Al₂GaAs₂P (Cm, no. 8)
functional: PBEsol
remark: doubtful
electron effective mass: 0.32 m₀

Zn₂Sr₂O₂SeTe (P3m1, no. 156)
functional: PBEsol
V/N: 21.5 Å³ per atom

Ga₃CuSc₂ (Pmm2, no. 25)
functional: r²SCAN
N(E) within ~0.4 eV of EF: 0.495 states/eV per atom

defect chalcopyrite Ga₂MnSe₄, -3.6% biaxial strain parallel to (001)
functional: LDA
remark: without LO-TO splitting
maximum zone-center phonon frequency (no LO-TO splitting): 266 cm^-1
measured: unstrained Ga2MnSe4 (I-4): highest zone-centre phonon = 255.3 cm⁻¹ (single crystal, 295 K, polarised Raman)

MoNbSeTe₃ (P3m1, no. 156), +3% biaxial strain parallel to (0001)
functional: PBEsol+SOC
N(E) within ~0.2 eV of EF: 0.608 states/eV per atom
maximum site-projected spin moment: 0.022 μB

Bi₂Te₂O₇ (C2/m, no. 12), under uniaxial strain of -1% in the [100] direction
functional: PBEsol
V/N: 16.3 Å³ per atom

PdZr₂Sb₃ (P4̄m2, no. 115)
functional: r²SCAN
basal-plane ρe-ph at 300 K: 27.82 micro-ohm cm
ρph(300 K) along c: 249.3 micro-ohm cm
electron-phonon interaction constant lambda: 0.518
electronic MFP λe (T = 300 K): 5.509 nm

In₂BP₃ (I4̄m2, no. 119), +3% [001] uniaxial strain, lateral dimensions fixed
functional: r²SCAN
calculated electronic band gap: 0.54 eV